Computed values

rev-vdW-DF2 gives orthorhombic PbSn3Co2 in Fmm2, no. 42 a calculated band gap of 0.00 eV.
hybrid DFT (HSE06) predicts that tetragonal LaTeI in P4/nmm, no. 129 has a calculated band gap of 1.23 eV.
DFT (LDA) predicts that ScGaN2 in Pmc21 has a calculated band gap of 2.60 eV.
DD-r2SCANH gives tetragonal Al2InLi3Te6 in I-4, no. 82 a calculated band gap of 3.11 eV.
optB86b-vdW predicts that tetragonal Zn2NiCoZr2Sc2 in I4mm, no. 107 has a calculated band gap of 0.00 eV.
GW (G0W0 from r2SCAN) predicts that orthorhombic ordered AlP0.25As0.75 in Pmm2, no. 25 (uniaxial strain ∥ [001]: -1.5%) has a calculated band gap of 2.13 eV.
optB88-vdW predicts that rhombohedral IrLa2Ca in R3m, no. 160 has a calculated band gap of 0.00 eV.
In experiments on BaSe3 (P-421m), the band gap is 1.6 eV (powder, optical absorption edge). rev-vdW-DF2 predicts that tetragonal barium triselenide (BaSe3) in P4/mbm, no. 127 has a calculated band gap of 0.79 eV.
HSE03 predicts that tetragonal SrSe2 in I4/mmm, no. 139 has a calculated band gap of 0.00 eV.
DD-RSH-CAM gives orthorhombic Cd2BeSeTe2 in Imm2, no. 44 a calculated band gap of 2.03 eV.
DFT-PBEsol gives orthorhombic Co3FeCe2P4 in C222, no. 21 a calculated band gap of 0.00 eV.
hybrid DFT (HSE06) gives tetragonal magnesium indium selenide (MgIn2Se4) in I-42m, no. 121 ((110)-plane biaxial strain: +1.6%) a calculated band gap of 1.89 eV.
hybrid DFT (HSE06) predicts that TiRhCu2Al8 in P422 has a calculated band gap of 0.00 eV.
hybrid DFT (HSE06) predicts that RhPt2Zn in Cmmm (-3% biaxial strain in the (001) plane) has a calculated band gap of 0.00 eV.
WC predicts that TiMoSi4C6 in Pmm2 has a calculated band gap of 0.00 eV.
hybrid DFT (HSE06) gives orthorhombic AsNO in I212121, no. 24 a calculated band gap of 3.91 eV.
LDA (VWN) predicts that monoclinic Te2O2SeS in Pm, no. 6 has a calculated band gap of 1.27 eV.
HISS+SOC gives rhombohedral Cd3Sb2S4Te2 in R-3m, no. 166 (constrained to the Ca3Sb2S4Te2 lattice) a calculated band gap of 1.24 eV.
HISS gives cubic MgPt7 in Fm-3m, no. 225 a calculated band gap of 0.00 eV.
DFT (r2SCAN) predicts that trigonal Nb2Ta2CN in P3m1, no. 156 ((0001)-plane biaxial strain: -1%) has a calculated band gap of 0.00 eV.
DFT (LDA) gives tetragonal ordered NbMo2.5W0.5 in I4/mmm, no. 139 a calculated band gap of 0.00 eV.
TPSS gives tetragonal Sn2BiKO6 in P4mm, no. 99 a calculated band gap of 1.41 eV.
HSE06+D3(BJ) gives monoclinic InSbSe in Pm, no. 6 a calculated band gap of 1.43 eV.
hybrid DFT (HSE06) gives VW2N3 in P-62c a calculated band gap of 0.00 eV.
hybrid DFT (HSE06) gives MgZn2In2Se6 in P1 (+2% biaxial strain in the (100) plane, other dimensions held) a calculated band gap of 1.89 eV.
DFT (r2SCAN) predicts that Y2Co3Al in R-3m has a calculated band gap of 0.00 eV.
r2SCAN+D3(BJ) predicts that hexagonal ordered W0.25Mo0.75S2 in P-6m2, no. 187 has a calculated band gap of 0.99 eV.
DFT (r2SCAN) gives cubic rhodium silicide (RhSi) in P213, no. 198 (constrained to the CoSi lattice) a calculated band gap of 0.00 eV.
GW (G0W0 from HSE06) predicts that tetragonal ordered Ba0.5Ca0.5MoO4 in I-4, no. 82 has a calculated band gap of 6.23 eV.
hybrid DFT (HSE06) predicts that Nb4CSb2P in P-3m1 (on the lattice of Zr4CSb2P) has a calculated band gap of 0.00 eV.
HISS gives Be5Hf in P6/mmm a calculated band gap of 0.00 eV.
DFT (r2SCAN) predicts that trigonal ordered Mg0.5Hg0.5Se0.75Te0.25 in P3m1, no. 156 ((0001)-plane biaxial strain: -1%) has a calculated band gap of 0.40 eV.